Computed values

At the PBEsol+D3 level, beta-HgS (F-43m) (remark: doubtful: the differences between the cells may be largely numerical noise or rounding; without LO-TO splitting) shows a highest phonon wavenumber at q = 0 (without LO–TO splitting) of 215 cm^-1. In experiments on HgS (F-43m), the highest zone-centre phonon is 177 cm⁻¹ (film, optical spectra).
At the optB86b-vdW level, zinc-blende GaSb (F-43m) (remark: without LO-TO splitting) shows a highest phonon wavenumber at q = 0 (without LO–TO splitting) of 215 cm^-1. As measured, GaSb (F-43m) has a highest zone-centre phonon of 226 cm⁻¹ (by Raman scattering, on a bulk sample).
At the PET-OMAD-S (machine-learned potential) level, TaMo7 (Cmmm) (remark: without LO-TO splitting) shows a highest phonon wavenumber at q = 0 (without LO–TO splitting) of 253 cm^-1.
At the HISS level, V5Si (R-3m) (remark: doubtful: the cells may differ in a second way, such as a distortion that only some of them made, so their differences needn't come from the stated change; without LO-TO splitting) shows a highest phonon wavenumber at q = 0 (without LO–TO splitting) of 521 cm^-1.
According to MEAM (force field), Cr2Mn (Cmcm) (+1.6% biaxial strain in the (010) plane) (remark: without LO-TO splitting) has a highest phonon wavenumber at q = 0 (without LO–TO splitting) of 250 cm^-1.
According to PBEsol, Zr6N2O (P-31m) (remark: without LO-TO splitting) has a highest phonon wavenumber at q = 0 (without LO–TO splitting) of 497 cm^-1.
According to PBEsol, Mg4IrAgGe2 (P-6m2) (remark: without LO-TO splitting) has a highest phonon wavenumber at q = 0 (without LO–TO splitting) of 329 cm^-1.
According to rVV10, GeSbS3 (R3m) (remark: without LO-TO splitting) has a highest phonon wavenumber at q = 0 (without LO–TO splitting) of 290 cm^-1.
At the r2SCAN level, ullmannite-type IrBiTe (remark: without LO-TO splitting) shows a highest phonon wavenumber at q = 0 (without LO–TO splitting) of 182 cm^-1.
At the r2SCAN+rVV10 level, hexagonal GeSb4Te7 (+1.5% uniaxial strain along [11-20], other dimensions held) (remark: without LO-TO splitting) shows a highest phonon wavenumber at q = 0 (without LO–TO splitting) of 172 cm^-1.
According to PBEsol, IrRhZnGa (F-43m) (+3% biaxial strain in the (110) plane, other dimensions held) (remark: without LO-TO splitting) has a highest phonon wavenumber at q = 0 (without LO–TO splitting) of 205 cm^-1.
At the HSE06 level, InScGe2O7 (C2) (remark: without LO-TO splitting) shows a highest phonon wavenumber at q = 0 (without LO–TO splitting) of 1017 cm^-1.
At the PBEsol level, In5Ga2P5As2 (R3m) (-1.5% biaxial strain in the (0001) plane) (remark: without LO-TO splitting) shows a highest phonon wavenumber at q = 0 (without LO–TO splitting) of 365 cm^-1.
According to PBEsol, CaC4Se4 (I41/amd) (remark: without LO-TO splitting) has a highest phonon wavenumber at q = 0 (without LO–TO splitting) of 2089 cm^-1.
According to PBEsol, KPtO6I (P312) (-0.75% biaxial strain in the (11-20) plane) (remark: without LO-TO splitting) has a highest phonon wavenumber at q = 0 (without LO–TO splitting) of 650 cm^-1.
According to PBEsol, Mg2ZnO3 (Immm) (remark: without LO-TO splitting) has a highest phonon wavenumber at q = 0 (without LO–TO splitting) of 489 cm^-1.
At the PET-MAD-S 1.6 (machine-learned potential) level, LaTiN2 (R-3m) (remark: without LO-TO splitting) shows a highest phonon wavenumber at q = 0 (without LO–TO splitting) of 585 cm^-1.
According to r2SCAN, NiAs-type IrSn (P6_3/mmc) (at 3 GPa) (remark: without LO-TO splitting) has a highest phonon wavenumber at q = 0 (without LO–TO splitting) of 179 cm^-1.
At the PBEsol level, Sc2S (P4/nmm) (+1.5% biaxial strain in the (100) plane, other dimensions held) (remark: without LO-TO splitting) shows a highest phonon wavenumber at q = 0 (without LO–TO splitting) of 356 cm^-1.
According to PET-MAD-S 1.6 (machine-learned potential), CuPt4 (I4/m) (remark: without LO-TO splitting) has a highest phonon wavenumber at q = 0 (without LO–TO splitting) of 179 cm^-1.
According to PBEsol, CdZn3O4 (R-3m) (remark: without LO-TO splitting) has a highest phonon wavenumber at q = 0 (without LO–TO splitting) of 503 cm^-1.
At the PBEsol level, Bi12SnO20 (I23) (-1.2% uniaxial strain along [111]) (remark: without LO-TO splitting) shows a highest phonon wavenumber at q = 0 (without LO–TO splitting) of 621 cm^-1.
At the SevenNet-l3i5 (machine-learned potential) level, SrSnN2O8 (C2/m) (remark: without LO-TO splitting) shows a highest phonon wavenumber at q = 0 (without LO–TO splitting) of 1167 cm^-1.
According to r2SCAN, HgZn3S2Se2 (Pmm2) (remark: without LO-TO splitting) has a highest phonon wavenumber at q = 0 (without LO–TO splitting) of 306 cm^-1.